PBEsol gives hexagonal Mn₂RhCoGe₂ (P-6m2) a volume of 12.7 Å³ per atom.

GW (G0W0@PBE) predicts that rhombohedral ordered InSe₀.₅S₀.₅ (R3m) has a theoretical band gap of 1.14 eV.

PBEsol predicts that BaAl2SnO6 (R32) (remark: doubtful: the gap is so narrow that the bands may be inverted) has a hole mass (harmonic mean over directions) of 1.082 m_e.

LDA predicts that trigonal WMoSe₂Te₂ (P3m1) ((0001) plane strained biaxially by +1.5%) has a hole mass (harmonic mean over directions) of 0.920 m_e.

Measurements on HfPt (Pm-3m) find a volume of 16.85 Å³/atom (diffraction). PBEsol predicts that B2 HfPt (Pm-3m) has a volume of 17.9 Å³ per atom.

PBEsol predicts that orthorhombic ZnSnPSb (Pmm2) has a density of states within about 0.2 eV of the Fermi level of 0.078 states/eV per atom.

r²SCAN+D3(BJ) predicts that trigonal Ga₄TeSe₂S (P3m1) (P3m1 ordering, 12% unlike pairs) (remark: doubtful: it includes the strain energy of another functional's geometry) has an energy relative to the P3m1 order with 25% unlike pairs of 0.054 meV/atom.

PBEsol predicts that orthorhombic BaTeSe (Fmmm) ((010) plane strained biaxially by -0.5%) has an energy relative to the unstrained cell of 0.655 meV/atom and a mean in-plane stress, positive in tension of -0.466 GPa.

PBE gives CaBe2Ge2-type SrPt₂As₂ a volume of 20.5 Å³ per atom.

PBE predicts that tetragonal NaMgSb (P4/nmm) ((001) plane strained biaxially by -1.2%) has a lowest optical phonon at the zone centre (negative if imaginary) of 73.11 cm⁻¹.

r²SCAN+D3(BJ) gives orthorhombic CuSe (Pmmn) (in the CuTe lattice) a density of states within about 0.2 eV of the Fermi level of 0.633 states/eV per atom and a mean Fermi velocity of 4.275 10⁵ m/s.

PBE+D3(BJ) gives tetragonal LiBiO₂ (P4mm) ((100) plane strained biaxially by +4.5%) (remark: without LO-TO splitting) a highest zone-center phonon frequency of 543 cm⁻¹.